First-principles data

Formula & Space group & Case & expt. & Functional & Remark & Result \\
\hline
tritin tetraoxide & C2/m & - & - & derived from perturbation theory for the dielectric response (r2SCAN) & - & in-plane birefringence Δn 0.230 \\
BaBe$_{2}$(PO$_{4}$)$_{2}$ & C2/c & - & - & DFT-r2SCAN & - & calculated smallest valence-to-conduction band separation at the same k-point 5.67 eV \\
potassium hexatitanate & C2/m & - & - & DFT-HSE06 & - & calculated smallest valence-to-conduction band separation at the same k-point 4.47 eV; D$_{calc}$ 3.27 g/cc; energy relative to the most stable decomposition products 27 meV per atom \\
Hf$_{3}$Zr$_{3}$ReBi$_{2}$ & Ama2 & - & - & DFT-r2SCAN & - & D$_{calc}$ 11.53 g/cc; energy relative to the most stable decomposition products 19 meV per atom; E$_{coh}$ per atom 5.70 eV per atom; DOS at the Fermi level 0.59 per eV per atom \\
TlNi$_{2}$S$_{3}$ & R$\bar{3}$m & - & - & DFT-HSE06 & - & calculated smallest valence-to-conduction band separation at the same k-point 1.34 eV \\
Li$_{5}$AsS$_{4}$Cl$_{2}$ & Amm2 & - & - & DFT-r2SCAN & - & D$_{calc}$ 2.24 g/cc; energy relative to the most stable decomposition products 13 meV per atom; E$_{coh}$ per atom 3.41 eV per atom \\
CsSnBiAs$_{2}$ & P3m1 & - & - & DFT-HSE06 & - & calculated smallest valence-to-conduction band separation at the same k-point 0.90 eV \\
SrNiCuSi & R3m & - & - & DFT-r2SCAN & - & solar-weighted absorptance of a planar surface 41 %; plasmonic figure of merit −ε′/ε″ at 633 nm 0.47; optical reflectance for 633 nm light 58 %; VLT of a 10 nm film 48 % \\
Co₃TmB₂ & P6/mmm & - & volume 10.85 Å³/atom (diffraction) & DFT-r2SCAN & - & atomic volume 10.5 Å³ per atom \\
LiBeBO3 & P-1 & - & - & DFT-r2SCAN & - & optical dielectric constant 2.62; wavenumber of the softest optical phonon 151 1/cm; top of the phonon spectrum at Γ with the LO–TO correction applied 1509 1/cm; 1/ε$_{∞}$ − 1/ε_0 0.211 \\
CeZr2O6 & Pca21 & - & - & PBEsol, for one domain at 0 K & - & magnitude of the longitudinal piezoelectric coefficient d$_{33}$ along c 0.2 pC/N \\
MgZn$_{5}$O$_{6}$ & Cm & temperature: 300, bands: hse06, carriers: electrons, doping: 19 & - & phonons at Γ and the response to a field (r2SCAN) & - & low-frequency dielectric constant used as input to AMSET 8.4; polar phonon effective energy ħω_eff 71 meV \\
Sm2MoSiO8 & I-4 & - & - & DFT-r2SCAN & 4f levels left out & calculated band gap E$_{g}$ 2.61 eV \\
Zr$_{3}$Ti$_{3}$NiTe$_{2}$ & P$\bar{6}$2m & - & - & DFT-PBEsol & - & electrical resistivity of a square nanowire 8 nm wide at 300 K 29.2 μΩ·cm \\
LiSc$_{2}$Ga & Fm$\bar{3}$m & - & - & DFT-r2SCAN & - & atomic volume 19.1 Å³ per atom \\
Si$_{2}$O(PO$_{4}$)$_{2}$ & C2/m & - & - & r2SCAN, of the electrons alone, at long wavelengths & - & RI 1.489; birefringence Δn 0.064 \\